optB88-vdW run on chalcopyrite CdSiAs2 finished: lowest zone-center optical phonon frequency (negative if imaginary) = 40.22 cm^-1
PET-OMAD-S (machine-learned potential) run on KSbO3 [Pnma, #62] (remark: doubtful) finished: volume per atom = 12.6 Å³ per atom; vs experiment: KSbO3 (R-3): volume 15.11 Å³/atom (diffraction)
PBEsol run on HgZn2Se3 [Immm, #71], 7.5 GPa finished: maximum first-shell Se–neighbour separation r_max = 2.771 Å, (V − V0)/V0 = -7.694 %
PBE+D3(BJ) run on InGaP2 [P3m1, #156], +3% axial strain in the [11-20] direction finished: volume per atom = 23.6 Å³ per atom
PBEsol run on ZrSnS4, atomically thin sheet finished: calculated band gap = 0.22 eV
PBEsol run on GaAlBN3 [P3m1, #156], 1.5 GPa finished: me* = 0.37 m_e
PBEsol run on CsCl-type MnPd, (001) in-plane biaxial strain of +1.5%, no out-of-plane cell relaxation finished: calculated band gap = 0.00 eV; vs experiment: unstrained MnPd (P4/mmm): band gap 0 eV (metallic, no gap)
AM05 run on Ni2In-type Cu2In finished: volume per atom = 14.7 Å³ per atom
LDA run on Rb4Cl3Br [Pmmm] finished: ΔEf = -2.08 eV per atom
LDA run on Hf2TiCrN4 [P2/m, #10] finished: D(E) averaged from about 0.2 eV below to about 0.2 eV above EF = 0.367 states/eV per atom, DOS spin polarization near EF = -29.05 %, highest spin magnetic moment among all atomic sites = 1.151 μ_B
r²SCAN run on TaHf2Si3C6 [P3m1, #156] finished: calculated band gap = 0.00 eV
PET-OMat-S (machine-learned potential) run on half-Heusler TbNiSb [F-43m] finished: volume per atom = 21.5 Å³ per atom; vs experiment: volume 21.11 Å³/atom (diffraction)
PBEsol run on CsSnI2Br [P4/mmm, #123], chemically ordered, P4/mmm finished: unit-cell edge length a = 6.149 Å, lattice parameter c = 5.737 Å, density ρ = 4.481 g cm⁻³, average distance from each atom to its closest neighbor = 3.218 Å
r²SCAN run on Li2Ga [Cmcm], +1.5% biaxial strain in the (010) plane, other dimensions held (remark: doubtful) finished: average distance from each atom to its closest neighbor = 2.650 Å, d_min(Li–first shell) = 2.663 Å, maximum first-shell Li–neighbour separation r_max = 3.272 Å
PBEsol+D3(BJ) run on Cd2I3Cl [R-3m], +1.6% biaxial strain in the (0001) plane finished: me* = 0.46 m_e
HSE06 run on Cs4PdNiSb4 [C2/m], on the lattice of Cs4PdNiAs4 (remark: doubtful: the step to a band edge, which was taken from another method's bands, may not hold here) finished: calculated minimum direct band gap = 0.937 eV
PBE+D3 run on In3Te4 [Fd-3m, #227] finished: D(E) averaged from about 0.4 eV below to about 0.4 eV above EF = 0.335 states/eV per atom
rSCAN run on HfMoN2 [P-3m1], -4.5% biaxial strain in the (0001) plane finished: calculated band gap = 0.00 eV
GFN1-xTB (tight binding) run on WMoS2Se2 [P-6m2], -0.5% uniaxial strain along [1-100] (remark: doubtful: it relaxed to a cell whose proportions differ from the given one's by over 8%) finished: volume per atom = 18.1 Å³ per atom
PBEsol run on MgSn2Cd2S5 [Imm2], -0.8% biaxial strain in the (010) plane finished: D(E) averaged from about 0.2 eV below to about 0.2 eV above EF = 0.130 states/eV per atom, strain energy per atom = 1.523 meV/atom, mean in-plane stress σ∥ (positive = tensile) = -1.345 GPa
r2SCAN+D4 run on LiCuCl2 [R-3m, #166], 9 GPa finished: calculated minimum direct band gap = 3.277 eV
PET-MAD-S 1.6 (machine-learned potential) run on InAl2AsSb2 [I-4m2, #119] finished: B0 = 53 GPa
PBE run on K2FeCoSe4 [C2, #5], under biaxial strain of -2.4% in the (001) plane finished: volume per atom = 26.4 Å³ per atom
PBE run on Ti2SiGe3 [C222, #21], under biaxial strain of +2% in the (001) plane (remark: doubtful: the average over energy may be far from the value at the Fermi level itself, and can even change the other way) finished: D(E) averaged from about 0.4 eV below to about 0.4 eV above EF = 0.360 states/eV per atom
rVV10 run on CrNbS4 [P-6m2, #187], (0001) in-plane biaxial strain of +1%, no out-of-plane cell relaxation (remark: doubtful) finished: D(E) averaged from about 0.2 eV below to about 0.2 eV above EF = 0.537 states/eV per atom, strain energy per atom = 2.041 meV/atom, mean in-plane stress σ∥ (positive = tensile) = 2.026 GPa
PBE run on cubic K2TeCl6, 1 GPa finished: me* = 0.55 m_e
MACE-MPA-0 (machine-learned potential) run on Sc2TiN2O2 [P-6m2, #187] (remark: without LO-TO splitting) finished: highest Γ-point phonon frequency = 754 cm^-1
PBEsol run on Li3Ag3PAs [P3m1, #156], 20 GPa finished: unit-cell edge length a = 4.093 Å, lattice parameter c = 7.222 Å, density ρ = 7.135 g cm⁻³, average distance from each atom to its closest neighbor = 2.338 Å, d_min(Li–first shell) = 2.263 Å, maximum first-shell Li–neighbour separation r_max = 2.659 Å
PBEsol run on lithium niobate-type ZnGeO3, under biaxial strain of +1% in the (0001) plane finished: hole eff. mass (directional harmonic avg.) = 2.872 m_e, strain energy per atom = 2.526 meV/atom, mean in-plane stress σ∥ (positive = tensile) = 4.515 GPa
r²SCAN run on MgHfHg6 [P-6m2, #187], -1.5% axial strain in the [0001] direction finished: volume per atom = 21.5 Å³ per atom
HSE06@PBE run on KLiSnN2 [P-4m2], -1% biaxial strain in the (100) plane finished: calculated band gap = 1.58 eV
vdW-DF-cx run on HfZr3O8 [Pmm2, #25], under biaxial strain of +1% in the (001) plane finished: me* = 0.79 m_e